Computed values

We ran HSE on NaTiNbSe4 in Cm, #8 and found that its magnitude of the largest Nb magnetic moment within atomic spheres is 0.79 μ_B and its magnitude of the largest Ti magnetic moment within atomic spheres is 0.57 μ_B.
When Ag3NiCl8 in C2/m, #12 is calculated with HSE, the magnitude of the largest Ni magnetic moment within atomic spheres is 1.70 μ_B, the magnitude of the largest Ag magnetic moment within atomic spheres is 0.41 μ_B and the magnitude of the largest Cl magnetic moment within atomic spheres is 0.27 μ_B.
When Sr3Co2TaO9 in C2 is calculated with HSE, the magnitude of the largest Co magnetic moment within atomic spheres is 2.73 μ_B and the magnitude of the largest O magnetic moment within atomic spheres is 0.22 μ_B.
When C16H20MnN2O18 in P-1, #2 is calculated with HSE, the magnitude of the largest Mn magnetic moment within atomic spheres is 4.27 μ_B.
We ran HSE on Tl3Mg2MnCl9 in P-3m1, #164 and found that its magnitude of the largest Mn magnetic moment within atomic spheres is 4.47 μ_B.
When Ni2SiO4 spinel is calculated with HSE, the magnitude of the largest Ni magnetic moment within atomic spheres is 1.72 μ_B and the magnitude of the largest O magnetic moment within atomic spheres is 0.10 μ_B. Experimentally, Ni2SiO4 (Pnma) has an ordered moment of 2.03 μB (for Ni, 2 K, neutron powder diffraction).
When RbKPaO4 in I4mm, #107 is calculated with HSE, the magnitude of the largest O magnetic moment within atomic spheres is 0.33 μ_B and the magnitude of the largest Pa magnetic moment within atomic spheres is 0.13 μ_B.
We ran HSE on BaAgNiF6 in C2, #5 and found that its magnitude of the largest Ni magnetic moment within atomic spheres is 1.75 μ_B, its magnitude of the largest Ag magnetic moment within atomic spheres is 0.63 μ_B and its magnitude of the largest F magnetic moment within atomic spheres is 0.12 μ_B.